## Co2GaGe in Fm-3m
GGA-PBEsol results
ΔH_f: -0.23 eV per atom

## ε-Ti2N in #136
r²SCAN results
ΔH_f: -1.47 eV per atom
experiment: formation enthalpy -397.4 kJ/mol (handbook value quoted as experimental)

## Hf2MgN in #63
PET-OMat-S (machine-learned potential) results
ΔH_f: -0.88 eV per atom

## Rb3SbF6 in R3
r2SCAN+D4 results
ΔH_f: -2.80 eV per atom